Formula & Space group & Theory & Calculated bandgap energy [eV] & experiment \\
\hline
MnO & P21/c, No. 14 & DFT-r2SCAN & 0.70 & MnO (Fm-3m): band gap = 4.1 eV (powder, O K-edge x-ray emission and absorption) \\
Hg4O2BrF & P-1, No. 2 & DFT-HSE06 & 2.46 & - \\
PtPdLa2Ge5As & P4mm, No. 99 & DFT-r2SCAN & 0.00 & - \\
Ca2MnSbO6 & P21/c & DFT-r2SCAN & 0.28 & - \\
HfK2Cl6 & P4/mnc, No. 128 & DFT-PBE & 4.20 & - \\
ZnLi4P2 & R3m, No. 160 & LAK & 2.09 & - \\
NpFeSi2 & P21/m & DFT-r2SCAN & 0.00 & - \\
AuNaO2 & C2/m, No. 12 & DFT-HSE06 & 3.01 & - \\
cubic perovskite RbGeI3 & - & HSEsol & 0.58 & - \\
VRbI3 & P63/mmc, No. 194 & DFT-HSE06 & 3.66 & - \\
LaNaS2 & P63/mmc, No. 194 & DFT-HSE06 & 3.10 & - \\
TaHfInO6 & P-1, No. 2 & r2SCANh & 4.81 & - \\